First-principles data

corundum-type indium(III) oxide [R-3c] was studied in DFT-LDA, where its energy of formation equals -1.9 eV/atom. Experimentally, In2O3 (R-3c) has a formation enthalpy of -925.92 kJ/mol (α, 298 K).

Al2Ga2InAs5 [Cm] was studied in r2SCAN meta-GGA (remark: doubtful: it includes the strain energy of another functional's geometry), where its energy of formation equals -0.5 eV/atom.

orthorhombic nickel monosilicide [Pnma] was studied in DFT (PBE) (remark: doubtful: it includes the strain energy of another functional's geometry), where its energy of formation equals -0.5 eV/atom. Experimentally, it has a formation enthalpy of -20.6 kcal/mol (298 K).

MoZrP2 [Imm2] was studied in PET-OMat-S (machine-learned potential), where its energy of formation equals -0.9 eV/atom.

PdCo [C2/m] was studied in PET-OMat-S (machine-learned potential), where its energy of formation equals 0.1 eV/atom.

Within PBE+D4, a sheet of BiSbTe3 [P2/m] (1 layer) is found to have an energy of formation of -0.1 eV/atom.

Ag2As2S3Te2Se [Cm] was studied in DFT (PBE), where its energy of formation equals 0.0 eV/atom.

Within DFT-LDA, ε-gallium(II) selenide is found to have an energy of formation of -0.6 eV/atom. Experimentally, GaSe (P-6m2) has a formation enthalpy of -159 kJ/mol (298 K).

Within AM05, VHfZrNbO8 [I-4] (remark: doubtful: it includes the strain energy of another functional's geometry) is found to have an energy of formation of -3.1 eV/atom.

Within PET-MAD-S 1.6 (machine-learned potential), PbBa [Cmcm] is found to have an energy of formation of -0.8 eV/atom. In the lab, it shows a formation enthalpy of -150 kJ/mol.

Within DFT (PBE), Al2NP [R3m] (remark: doubtful: it includes the strain energy of another functional's geometry) is found to have an energy of formation of -0.7 eV/atom.

Within SCAN, spinel cadmium thioaluminate (remark: doubtful: it includes the strain energy of another functional's geometry) is found to have an energy of formation of -1.2 eV/atom.

Within DFT (PBEsol), Pt2CuZn [Fm-3m] is found to have an energy of formation of -0.4 eV/atom.

CdHgTe2 [P3m1] was studied in PET-MAD-S 1.6 (machine-learned potential), where its energy of formation equals -0.4 eV/atom.

Within DFT (PBE), Hf4AgZnGa6 [C2/m] (remark: doubtful: it includes the strain energy of another functional's geometry) is found to have an energy of formation of -0.3 eV/atom.

Within MACE-MPA-0 (machine-learned potential), MnV [Pm-3m] is found to have an energy of formation of -0.3 eV/atom.

Within rev-vdW-DF2, CrTiTe4 [C2/m] is found to have an energy of formation of -0.4 eV/atom.

AlGaP2 [Pmc2_1] was studied in r2SCAN meta-GGA, where its energy of formation equals -0.6 eV/atom.

NbTaScYO8 [C2] was studied in DFT (PBE), where its energy of formation equals -3.2 eV/atom.

alpha-SnSe [Pnma] was studied in rev-vdW-DF2, where its energy of formation equals -0.5 eV/atom. When it is measured, the formation enthalpy is -21.7 kcal/mol (298 K, hot-zone calorimetry).

Within MACE-MPA-0 (machine-learned potential), AlCo8NbTa2 [C2/m] is found to have an energy of formation of -0.2 eV/atom.

PdPtFe2 [I4/mmm] was studied in PET-OMat-S (machine-learned potential), where its energy of formation equals -0.1 eV/atom.

Within optB88-vdW, Pt3NiGe2Si2 [Pm] is found to have an energy of formation of -0.5 eV/atom.

AlScN2 [P3m1] was studied in revPBE (remark: doubtful: it includes the strain energy of another functional's geometry), where its energy of formation equals -1.3 eV/atom.